DFT results

[PET-OMAD-S+D3(BJ) (machine-learned potential)] wurtzite BAs in P63mc: mean atomic volume = 13.3 Å³ per atom; vs experiment: BAs (F-43m): volume 13.63 Å³/atom (diffraction)
[LDA] AlSbSiS in P3m1: computed band-gap energy = 0.70 eV
[SOGGA] ordered Ga₀.₅Al₀.₅P in R3̄m, +3% (0001) biaxial strain, out-of-plane dimension fixed: lowest zone-center optical phonon frequency (negative if imaginary) = 56.12 1/cm
[HSEsol] ZrHf₃CN₃ in Pmmm: computed band-gap energy = 0.00 eV
[HSE06] Al₂NP in R3m, pressure: 5 GPa: computed lowest direct bandgap = 0.330 eV
[OFR2] Al₃ZrHf₂ in Cmmm: electronic DOS in a window of about ±0.2 eV centered on the Fermi energy = 0.712 states/eV per atom
[HSE06] Mg6InSn in P-6m2 (remark: doubtful: the k-mesh, or the interpolation on it, may be too coarse): electronic DOS in a window of about ±0.2 eV centered on the Fermi energy = 0.367 states/eV per atom
[MACE-MPA-0 (machine-learned potential)] ThAg₂Rb₂O₄ in C2/m: θD from the mean sound velocity = 224.6 K
[RS-DDH] tetragonal BiOCl in P4/nmm: computed lowest direct bandgap = 4.313 eV; vs experiment: smallest direct gap 3.5 eV (298 K, optical absorption)
[HSEsol] NiPtIr₂ in I4̄m2, (001) in-plane biaxial strain of +1.5%: lowest zone-center optical phonon frequency (negative if imaginary) = 145.7 1/cm
[PBEsol] InGa4N4Sb in R3m: mean atomic volume = 14.6 Å³ per atom
[LDA] Au5Ag in Cmmm: electronic DOS in a window of about ±0.2 eV centered on the Fermi energy = 0.284 states/eV per atom
[HSE06] RbCdClBr2 in P21/m, +0.75% biaxial strain in the (001) plane: computed band-gap energy = 4.26 eV
[rev-vdW-DF2] CaSrNBr in P2/m: electron effective mass = 0.26 mₑ
[r2SCAN+D3(BJ)] CsRbNa2Ti2O6 in Amm2, +3.6% uniaxial strain along [100]: mean atomic volume = 15.4 Å³ per atom
[HSE06] In₂B₃AsBi₄ in R3m: computed band-gap energy = 0.00 eV
[vdW-DF3-opt2] CaO₃ in Aea2: mh* (harmonic average over directions) = 1.963 mₑ
[PBEsol] Na2Mg2AsBi in P4mm (remark: without LO-TO splitting): top zone-centre optical mode = 282 1/cm
[PBEsol] ZrTa2CN2 in I4mm: lowest zone-center optical phonon frequency (negative if imaginary) = 81.68 1/cm
[BEEF-vdW] Au₂BaO₄ in I4₁/a, -1.2% [001] uniaxial strain: mean atomic volume = 16.1 Å³ per atom; vs experiment: unstrained Au2BaO4 (I41/a): volume 15.14 Å³/atom (diffraction)
[r2SCAN] IrTiGe in P6̄m2, -0.75% [0001] uniaxial strain: mean atomic volume = 14.9 Å³ per atom
[PBEsol] Mg₃Ba₃Sb₂AsH₃ in R3: θD from the mean sound velocity = 270.2 K
[PBEsol] AgCo₃Mo₂ in P6̄m2, in the Mo₂Co₃Ni lattice (remark: doubtful: the cells may be in different spin or electronic states, so their differences needn't come from the stated change): lowest zone-center optical phonon frequency (negative if imaginary) = 72.54 1/cm
[PBEsol] Ni₂Co₃Ru in P3m1: elastic modulus C13 = 144.5 GPa, elastic modulus C33 = 441.5 GPa, elastic modulus C44 = 100.0 GPa, maximum spin magnetic moment on a single atom = 1.725 μB, Poisson's ratio (Hill) = 0.298, polycrystalline longitudinal sound velocity = 6.369 km s⁻¹
[PBEsol] Na₂KBN₂ in I4/mmm: lowest zone-center optical phonon frequency (negative if imaginary) = 89.74 1/cm
[optB88-vdW] HfPt2S2Se4 in Cm: heat of formation = -0.80 eV atom⁻¹
[PBEsol] YNaAs₂O₇ in C2, +2% [100] uniaxial strain: computed lowest direct bandgap = 3.796 eV
[r2SCAN] PdAg3 in Pm-3m: electron-phonon mass enhancement parameter λ = 0.116, mean free path le of conduction electrons at 300 K = 49.35 nm
[r2SCAN] AlW3 in P4/mmm: lowest zone-center optical phonon frequency (negative if imaginary) = 84.38 1/cm
[B1WC] Cd4ZnS5 in I-4m2: computed band-gap energy = 2.12 eV
[PET-OMAD-S (machine-learned potential)] ordered TiPtSn₀.₂₅Si₀.₇₅ in I4̄2m (remark: without LO-TO splitting): top zone-centre optical mode = 361 1/cm
[r2SCAN+SOC] AlSc₂YN₄ in R3̄m, pressure: 3 GPa: computed band-gap energy = 0.52 eV